Simulation summary

| Crystal | Symmetry | Case | experiment | Method | Result |
|---|---|---|---|---|---|
| HfZrN$_{2}$ | P6$_{3}$/mmc, hexagonal | - | - | r2SCAN | density 10.45 g/cm³; cohesive energy 7.32 eV/atom; states at Fermi level 0.147 per eV per atom |
| Ti$_{3}$MoC$_{4}$ | R$\bar{3}$m, rhombohedral | - | - | r2SCAN | net moment 0.00 μB per atom |
| Th$_{3}$CdC | Pm$\bar{3}$m, cubic | - | - | r2SCAN | net moment 0.00 μB per atom |
| KLi$_{6}$I$_{7}$ | Cmc2$_{1}$, orthorhombic | - | - | r2SCAN+rVV10 | energy of formation -1.39 eV per atom |
| KCuAu$_{2}$S$_{2}$ | P2$_{1}$/m, monoclinic | - | - | HSE06 | calculated least direct gap 2.33 eV |
| AgSbSe$_{2}$ | Fd$\bar{3}$m, cubic | - | - | HSE06 | calculated least direct gap 1.33 eV |
| ScBr3 | R-3 | - | - | r2SCAN+rVV10 | highest vibration at Γ, without the longitudinal shift 298 cm⁻¹; strongest Raman line between 120 and 400 cm⁻¹ 171 cm⁻¹; scattering efficiency of the strongest Raman line between 120 and 400 cm⁻¹ 412.6 10⁻⁹ per cm and steradian; scattering efficiency of all the Raman lines between 120 and 400 cm⁻¹, longitudinal ones aside 585.9 10⁻⁹ per cm and steradian; share of the strongest Raman line between 120 and 400 cm⁻¹ in the spectrum's area 49 % |
| CaZr$_{2}$N$_{3}$ | Immm, orthorhombic | - | - | r2SCAN | net moment 0.00 μB per atom |
| Rb2MgSnO4 | P2/m | carriers: electrons | - | PBEsol, with HSE06's band energies | electron mobility from full matrix elements, along the best axis 130 cm²/(V s); weighted electron mobility, the mobility times the density-of-states mass to the power 3/2 21 cm²/(V s); momentum relaxation time of electrons 22 fs; electrons' density-of-states mass on HSE06's bands 0.33 mₑ |
| LuScS$_{2}$ | P6$_{3}$/mmc, hexagonal | - | - | PBEsol | logarithmic mean energy of the phonons that couple 15.5 meV; product of λ and the phonons' mean square energy 104 meV² |
| Tl$_{3}$In$_{3}$TeS$_{2}$ | P31m, trigonal | - | - | r2SCAN+rVV10 | density 7.38 g/cm³; cohesive energy 3.02 eV/atom |
| CaCuScS3 | Cmcm | - | - | HSE06 | calculated least direct gap 2.10 eV |
| PrPd5Cu2 intermetallic | I4/mmm | - | - | PBEsol | volume 15.4 Å³ per atom |
| NiPdTe | Pnma, orthorhombic | - | - | r2SCAN | density 9.74 g/cm³; energy above competing phases 28 meV/atom; cohesive energy 3.91 eV/atom; states at Fermi level 0.49 per eV per atom |
| LaAuGe | P6$_{3}$mc, hexagonal | - | volume = 23.45 Å³/atom (diffraction) | r2SCAN+rVV10 | volume 23.5 Å³ per atom |
| LiSrN | Pnma, orthorhombic | - | - | r2SCAN+rVV10 | volume 16.4 Å³ per atom |
| MgPtSn | P4$_{2}$/mmc, tetragonal | - | - | r2SCAN, from the optical spectrum | plasma energy of the free electrons 5.47 eV |
| Cs3Ca2H4F3 | I4/mmm | - | - | r2SCAN+rVV10 | density 3.71 g/cm³; energy above competing phases 19 meV/atom; cohesive energy 3.40 eV/atom |
| Li2BeZnP2 | P4/nmm | - | - | r2SCAN | net moment 0.00 μB per atom |
| SrIr$_{2}$BP | I4mm, tetragonal | - | - | r2SCAN+rVV10 | volume 17.0 Å³ per atom |
| zinc-blende CdTe | F$\bar{4}$3m, cubic | - | band gap = 1.4 eV (p-type electrode), density = 5.86 g/cm³ (cubic) | HSE06 | calculated least direct gap 1.49 eV; density 5.61 g/cm³; energy above competing phases -356 meV/atom |
| BaZn$_{2}$Bi$_{2}$ | I4/mmm, tetragonal | - | - | r2SCAN | volume 29.5 Å³ per atom |
| NaMo$_{6}$S$_{8}$ | P$\bar{1}$, triclinic | - | - | r2SCAN | root-mean-square Fermi velocity 1.82 10⁵ m/s; ratio of the highest to the lowest plasma frequency 1.90 |
| Cs2PdI2Br4 | I4/mmm | - | volume = 36.38 Å³/atom (diffraction) | r2SCAN+rVV10 | volume 35.0 Å³ per atom |